Simulation summary

| Compound | Space group | System | Method | Remark | Result | measured |
|---|---|---|---|---|---|---|
| Ta-Nb-Co-Al compound TaNbCo4Al6 | I4/mmm | -1% equibiaxial strain in (100) | PET-OMAD-S (machine-learned potential) | - | volume 12.8 Å³/atom | - |
| Nb-Pd-Ga compound NbPd6Ga | P4/mmm | - | MACE-MPA-0 (machine-learned potential) | - | formation energy -0.49 eV/atom | - |
| Ta3MoGa2C2 (tantalum molybdenum gallium carbide) | P3m1 | - | DFT (PBEsol) | - | lowest optical phonon at the zone centre (negative if imaginary) 67.41 cm⁻¹; resistivity from phonons at 300 K (in the basal plane) 18.07 μΩ cm; resistivity from phonons at 300 K (along c) 94.63 μΩ cm; electron-phonon coupling constant λ 0.461; electrons' mean free path at 300 K 5.887 nm | - |
| CaZr2Ni2 | I4/mmm | - | hybrid DFT (HSE06) | without LO-TO splitting | highest zone-center phonon 248 cm-1 | - |
| LuAuGe | P63mc | -2% uniaxial strain along [1-100] | DFT (r2SCAN) | doubtful: the average over energy may be far from the value at the Fermi level itself, and can even change the other way | density of states within about 0.2 eV of the Fermi level 0.162 states/eV per atom | - |
| Ta2SiP | P4mm | - | r²SCAN-L | - | computed band gap 0.00 eV | - |
| V-W-Pt compound VWPt6 | P-6m2 | - | DFT (PBEsol) | - | density of states within about 0.2 eV of the Fermi level 0.666 states/eV per atom; shear modulus (Hill average) 114.0 GPa; Young's modulus (Hill average) 303.0 GPa; elastic constant C11 482.4 GPa; elastic constant C12 212.6 GPa; elastic constant C13 201.2 GPa | - |
| Y-Zr-Pt-Pd compound YZrPtPd | F-43m | - | BLYP | - | volume 20.8 Å³/atom | - |
| Cs2TlInCl4 | P2/m | - | PET-OMat-S (machine-learned potential) | - | shear modulus (Hill average) 6.31 GPa; Young's modulus (Hill average) 16.54 GPa; Poisson's ratio (Hill average) 0.310; longitudinal speed of sound in a polycrystal 2.436 km/s; transverse speed of sound in a polycrystal 1.278 km/s; elastic Debye temperature 125.5 K | - |
| InTa3B8 (indium tantalum boride) | P6/mmm | - | DFT (PBEsol) | - | volume 10.1 Å³/atom | - |
| MgPtO3 (magnesium platinum oxide) | Cmcm | - | r²SCAN+D3(BJ) | doubtful | hole mass (harmonic mean over directions) 2.086 m_e | - |
| Mg-Pd-Cu compound Mg4PdCu | I422 | - | hybrid DFT (HSE06) | - | lowest optical phonon at the zone centre (negative if imaginary) 125.3 cm⁻¹ | - |
| Lu2AsBi | R-3m | +2.4% equibiaxial strain in (0001) | hybrid DFT (HSE06) | - | volume 27.1 Å³/atom | - |
| LaY2LuO6 (lanthanum yttrium lutetium oxide) | P3m1 | -1.5% equibiaxial strain in (0001) | DFT (PBEsol) | - | lowest optical phonon at the zone centre (negative if imaginary) 66.95 cm⁻¹; mean electronic relative permittivity 4.660; long-wavelength refractive index (mean over directions) 2.159; birefringence (extraordinary less ordinary index) -0.046 | - |
| B3N2P | I-4m2 | +4.5% uniaxial strain along [100], other dimensions held | DFT (PBEsol) | without LO-TO splitting | highest zone-center phonon 995 cm-1 | - |
| Li2ZrF6 (lithium hexafluorozirconate) | P-31m | - | r²SCAN+D3(BJ) | - | volume 10.8 Å³/atom | volume 11.12 Å³/atom (diffraction) |
| NbV2CN2 | Amm2 | - | DFT (PBEsol) | - | bulk modulus 325 GPa | - |
| InAlS2 (indium aluminum sulfide) | C2/c | - | MACE-MPA-0 (machine-learned potential) | without LO-TO splitting | highest zone-center phonon 457 cm-1 | - |
| TaNbSi4 (tantalum niobium silicide) | Cm | - | WC | - | density of states within about 0.2 eV of the Fermi level 0.559 states/eV per atom | - |
| Co-Ni-Zn compound CoNiZn2 | P4/mmm | - | DFT (r2SCAN) | - | resistivity times mean free path, ρλ (in the basal plane) 10.94 10⁻¹⁶ Ω m²; resistivity times mean free path, ρλ (along c) 14.63 10⁻¹⁶ Ω m² | - |
| defect chalcopyrite magnesium gallium selenide | - | - | DFT (r2SCAN) | - | bulk modulus 38 GPa | - |
| In2TaNbO8 | P2 | +1.5% biaxial strain in the (010) plane | DFT (PBEsol) | - | energy relative to the unstrained cell 4.664 meV/atom; mean in-plane stress, positive in tension 4.121 GPa | - |
| Sr4CdHgAs4 (strontium cadmium mercury arsenide) | Cm | - | PET-MAD-S 1.6 (machine-learned potential) | - | volume 28.9 Å³/atom | - |
| BaSr2CaO4 (barium strontium calcium oxide) | Cmmm | -2.4% equibiaxial strain in (001) | hybrid DFT (HSE06) | - | computed band gap 4.18 eV | - |
| La2PtCuN (lanthanum platinum copper nitride) | P4/mmm | - | DFT (r2SCAN) | - | density of states within about 0.2 eV of the Fermi level 0.588 states/eV per atom | - |
| B2Al2P3As | P3m1 | - | DFT (LDA) | - | electron effective mass 0.28 m_e | - |
| wurtzite zinc(II) oxide | - | +0.8% equibiaxial strain in (11-20) | DFT (r2SCAN) | - | computed smallest direct gap 1.181 eV | unstrained ZnO (P63mc): band gap 3.2 eV (bulk) |
| Cd-Ag compound CdAg5 | F-43m | - | r²SCAN-L | - | computed band gap 0.00 eV | - |
| Al3BN4 | P-43m | - | hybrid DFT (HSE06) | without LO-TO splitting | highest zone-center phonon 791 cm-1 | - |
| Sc-Pt-Ga compound ScPtGa | P63/mmc | - | DFT (PBEsol) | - | lowest optical phonon at the zone centre (negative if imaginary) 56.60 cm⁻¹ | - |
| HfTi3C2N2 | I4/mmm | - | PET-OMAD-S (machine-learned potential) | - | lowest optical phonon at the zone centre (negative if imaginary) 217.3 cm⁻¹ | - |
| Ni3Sn | P63/mmc | -1.6% biaxial strain in the (10-10) plane | DFT (PBEsol) | - | density of states within about 0.2 eV of the Fermi level 0.583 states/eV per atom; energy relative to the unstrained cell 6.873 meV/atom; mean in-plane stress, positive in tension -5.641 GPa | - |